Computed values

With MACE-MPA-0+D3(BJ) (machine-learned potential), we obtain for AlIn2GaO6 in R3, no. 146 a V/N of 11.0 Å³ per atom. With HSE06@PBE, we obtain for BaMgSe2O7 in Ama2, no. 40 a theoretical Eg^dir of 2.196 eV. With PET-OMat-S (machine-learned potential), we obtain for BaCd2P2 in P-3m1 (remark: without LO-TO splitting) a highest Γ-point phonon frequency of 245 cm-1. Experimentally, BaCd2P2 (P-3m1) has a highest zone-centre phonon of 262 cm⁻¹ (powder, Raman). With DFT (LDA), we obtain for RbNaO in P4/nmm, no. 129 a V/N of 20.7 Å³ per atom. With DFT-PBEsol, we obtain for Ca2TiSnO6 in P4mm, no. 99 (remark: doubtful) a CBM effective mass of 0.68 m0. With PBE+D3(BJ), we obtain for W2Mo2S7Te in P3m1, no. 156 a theoretical E_gap of 0.34 eV. With DFT (LDA), we obtain for CdZnO2 in P4/mmm a density of states within about 0.2 eV of the Fermi energy of 0.083 states/eV per atom. Calculations on TaTiS2Te2 in P-6m2 with r2SCAN+D3(BJ) yield a ρ_calc of 6.661 g/cm3, an average distance from each atom to its closest neighbor of 2.621 angstrom, a unit-cell parameter a of 3.454 angstrom, a lattice constant c of 13.22 angstrom and a mean Ti-site bond distance (CN = 6) of 2.741 angstrom. Calculations on fluorite calcium difluoride ((001) in-plane biaxial strain of +1%) with HSE06@PBE yield a theoretical Eg^dir of 9.313 eV. Experiment gives unstrained CaF2 (fluorite, Fm-3m) a smallest direct gap of 11.7 eV (single crystal, Γ15-Γ1 interband transition, above exciton peak, reflection spectra). Calculations on hafnium(IV) oxide (HfO2) in Pca2_1, no. 29 with DFT-PBE yield a ΔHf of -3.60 eV atom⁻¹. When HfO2 (phase not stated) is measured, the formation enthalpy is -1120 kJ/mol, or -3.87 eV/atom (298 K). Calculations on Nb4CP3 in P3m1, no. 156 with PET-MAD-S 1.6 (machine-learned potential) yield a lowest q = 0 optical phonon frequency ν_opt (minus sign if imaginary) of 51.99 cm-1. Calculations on CuMnSb in I-4m2, no. 119 (uniaxial [110] strain of +3%) with BLYP yield a magnetic moment of 0.00 μ_B/atom.